Computed values

| crystal | space group | case | lab value | functional | remark | result |
|---|---|---|---|---|---|---|
| MoNb2CN2 | P-6m2, #187 | In-for-Mo substitution, 1 out of 4 | - | DFT-PBE | - | density of states within about 0.4 eV of the Fermi level 0.383 states/eV per atom |
| (100) In2Sc3N5 surface | C2/m, #12 | d_slab = 4.6 Å | - | DFT-r2SCAN | - | work function 5.1 eV |
| (10-10) wurtzite SiC surface | - | slab thickness 5.4 Å, H-passivated | - | PET-MAD-S 1.6 (machine-learned potential) | - | surface energy relative to the bulk and H2 molecules 0.093 J/m² |
| 4H-SnSe2 | - | - | SnSe2 (trigonal, P-3m1): band gap 0.97 eV | DFT-HSE06 | - | theoretical band gap 0.8 eV |
| inverse Heusler RuMn2Si | - | - | - | DFT-PBE | doubtful | density of states within about 0.4 eV of the Fermi level 0.490 states/eV per atom; spin polarisation near the Fermi level 78.81 %; largest spin moment on one atom 2.647 μB |
| Al2TeSe | R3m, #160 | isolated sheet, layer count 2 | - | SevenNet-l3i5+D3(BJ) (machine-learned potential) | - | cleavage energy 0.2 J/m2 |
| HgCdTe2 | P-4m2, #115 | - | - | BLYP | - | highest zone-centre vibration of the computed cell 121.1 cm⁻¹; energy of mixing from CdTe and HgTe in the F-43m structure 3.802 meV/atom |
| (111) AcH2 surface | Fm-3m, #225 | d_slab = 16.9 Å | - | DFT-PBEsol | - | density of states within about 0.2 eV of the Fermi level 0.257 states/eV per atom |
| CdMgS2 | - | (11-20)-oriented film, around 8 Å thick, {110} surface in the parent cubic setting, substitutional Te on the outermost S sites | - | WC | - | theoretical band gap 1.3 eV |
| Pb3C2Ge | P3m1 | (11-20) surface, 4.0 Å film | - | PET-OMAD-S (machine-learned potential) | - | surface energy 0.7 J/m2 |
| CaBi2 | Cmcm | (001) surface, 9.1 Å film | - | AM05 | doubtful | density of states within about 0.2 eV of the Fermi level 0.481 states/eV per atom |
| (11-20) ZrSiC2 surface | R3m, #160 | d_slab = 8.2 Å | - | optB88-vdW | - | ionization potential 3.7 eV |
| B2Al3P4As | R3m, #160 | Si-for-P substitution (site 2 of 4), 1 out of 16 | - | DFT-PBEsol | - | substitution energy 0.6 eV |
| kesterite SnZnCu2Se4 | I-4, #82 | - | formation enthalpy -392 kJ/mol (calorimetry of direct synthesis from the elements) | PET-OMAD-S+D3(BJ) (machine-learned potential) | - | formation energy -0.3 eV/atom |
| Pt2TiTeSSe4 | - | isolated sheet | - | DFT-HSE06 | - | theoretical band gap 0.7 eV |
| PdCo2 | Immm, #71 | Ni-for-Co substitution, 25% Ni-doped | - | DFT-PBEsol | - | density of states within about 0.4 eV of the Fermi level 1.014 states/eV per atom; spin polarisation near the Fermi level -69.31 %; net spin moment of the cell 6.816 μB; largest spin moment on one atom 1.926 μB |